Calculated properties

Cs2PbF6 in No. 164, 1.5 GPa / HSE06 / computed smallest direct gap 5.915 eV
Al6As5Sb in No. 25, constrained to the Ga6As5Sb lattice / HSE06 / computed smallest direct gap 1.526 eV
Ac3H3I2ClBr3 in No. 8 / HISS+SOC / computed smallest direct gap 5.259 eV
Ag2Bi2S3Se in No. 5, constrained to the Ag2Tl2S3Se lattice / TPSSh / computed smallest direct gap 1.106 eV
YInS3 in No. 36 / DD-r2SCANH / computed smallest direct gap 3.415 eV
CsPH2 in Imm2 / PBEsol / computed smallest direct gap 1.864 eV
chalcopyrite ZnSiP2 in I-42d / HSE06 / computed smallest direct gap 2.028 eV [experiment: smallest direct gap = 2.96 eV (chalcopyrite, 298 K, at Gamma)]
CsRb2MgCl5 in Immm / r2SCAN / computed smallest direct gap 5.364 eV
Ca4AsBiO in I4mm / HLE16 / computed smallest direct gap 1.589 eV
ceria (CeO2) in Fm-3m, +2.4% uniaxial strain along [110], other dimensions held / HSE06 / computed smallest direct gap 3.521 eV [experiment: unstrained CeO2 (cubic fluorite, Fm-3m): smallest direct gap = 3.27 eV (powder, UV-vis absorption)]
Tl2SnMg2Te4 in No. 12 / PBEsol / computed smallest direct gap 0.989 eV
CsKAs2O4 in No. 5 / TASK / computed smallest direct gap 4.047 eV
RbCl2 in I4/mmm / evGW0@PBEsol / computed smallest direct gap 6.447 eV
Mg2SeTe in No. 123, applied [100]–[001] shear of +1.12% / DD-PBE0 / computed smallest direct gap 1.601 eV
CdHgZn2S4 in R3m / HSE06 / computed smallest direct gap 1.656 eV / hole mass (harmonic mean over directions) 0.446 m_e
SnPtS4 in No. 164 / SCAN0 / computed smallest direct gap 3.106 eV
Cs4HgP2 in R-3m / MS2 / computed smallest direct gap 1.403 eV
CuGaSeTe in No. 24 / r2SCAN / computed smallest direct gap 0.537 eV [experiment: CuGaSeTe (I-42d): band gap = 1.5 eV (film, optical transmittance and reflectance)]
Mg3SnS2Te2 in No. 156, 6 GPa / evGW@r2SCAN / computed smallest direct gap 2.071 eV
InGaSe2I2 in No. 8 / LDA / computed smallest direct gap 0.951 eV
Cd3Zn3S2Te4 in P3m1, +3.38% shear strain between [1-100] and [0001] / GW (G0W0 from r2SCAN) / computed smallest direct gap 1.011 eV
Mg2AlNbO6 in No. 225 / DD-PBE0 / computed smallest direct gap 3.557 eV
Be2Cd2STe3 in No. 25 / LDA (VWN) / computed smallest direct gap 0.941 eV
Na4KI5 in No. 71 / HSE06 / computed smallest direct gap 4.578 eV
TlSbF6 in No. 166, applied [1-100]–[11-20] shear of +1.5% / HSE06 / computed smallest direct gap 5.939 eV
RbKPdBr4 in No. 47, applied [001]–[100] shear of +2.25% / r2SCANh / computed smallest direct gap 2.320 eV
CsK2InCl4 in No. 10, constrained to the RbK2InCl4 lattice / HSE06 / computed smallest direct gap 4.416 eV
Zn2SeTe in No. 160, (0001) biaxial strain, ε = +3% / r2SCAN0 / computed smallest direct gap 2.434 eV [experiment: unstrained ZnSe0.5Te0.5 (alloy, F-43m): band gap = 2.12 eV]
2H-WSe2 in P63/mmc, +4.5% biaxial strain in the (0001) plane / HSE06 / computed smallest direct gap 1.410 eV [experiment: unstrained WSe2 (2H, P63/mmc): smallest direct gap = 1.73 eV]
6H-ZnS in No. 186 / HSE06 / computed smallest direct gap 3.315 eV [experiment: band gap = 3.84 eV (6H)]
Rb2KTlI4 in No. 10 / RS-DDH / computed smallest direct gap 5.375 eV
Pb2Sn2HgSe5 in No. 8 / rev-vdW-DF2 / computed smallest direct gap 0.469 eV